Calculated properties

trigonal GaBP2 [No. 156] was studied in SCAN, where its lowest optical phonon at the zone centre (negative if imaginary) equals 118.6 cm⁻¹.

rock-salt SrO [No. 225] (+1.5% (001) biaxial strain) was studied in GLLB-SC (remark: doubtful), where its hole mass (harmonic mean over directions) equals 1.083 m_e.

Within GGA-PBEsol, B1 LiH is found to have a shear modulus (Hill average) of 45.69 GPa, a Young's modulus (Hill average) of 97.58 GPa, an elastic constant C11 of 92.26 GPa, an elastic constant C12 of 10.33 GPa and an elastic constant C44 of 49.14 GPa. Experimentally, LiH (Fm-3m) has a shear modulus of 35.6 GPa (powder, ultrasonic pulse-echo), a Young's modulus of 77.6 GPa (powder, ultrasonic pulse-echo), a C11 of 67.2 GPa (single crystal, 298 K, 7Li isotope, adiabatic), a C12 of 14.85 GPa (single crystal, 298 K, natural Li isotopes, adiabatic) and a C44 of 47.2 GPa (0 K, adiabatic, 7Li isotope).

NiAs-type NiTe [No. 194] was studied in GGA-PBE, where its density of states within about 0.2 eV of the Fermi level equals 0.683 states/eV per atom, its shear modulus (Hill average) equals 36.72 GPa, its Young's modulus (Hill average) equals 98.23 GPa, its elastic constant C11 equals 158.7 GPa, its elastic constant C12 equals 81.29 GPa and its elastic constant C13 equals 71.20 GPa.

Within r²SCAN, cubic MgPb3Se4 [No. 221] (remark: doubtful: the cell and its end members may not have kept one structure) is found to have an energy of mixing from PbSe and MgSe in the Fm-3m structure of 95.55 meV/atom.

Within GGA-PBEsol, zinc-blende BP [No. 216] (under 3 GPa pressure) is found to have a volume of 11.4 Å³/atom. In the lab, BP (F-43m) at ambient pressure shows a volume of 11.77 Å³/atom (diffraction).

Within GGA-PBEsol, tetragonal NiCu2Ag [No. 123] is found to have a density of states within about 0.2 eV of the Fermi level of 0.539 states/eV per atom, a shear modulus (Hill average) of 53.84 GPa, a Young's modulus (Hill average) of 145.6 GPa, an elastic constant C11 of 205.3 GPa, an elastic constant C12 of 138.6 GPa and an elastic constant C13 of 148.7 GPa.

Ta3Mo [P4/mmm] was studied in EAM (force field), where its bulk modulus equals 204 GPa.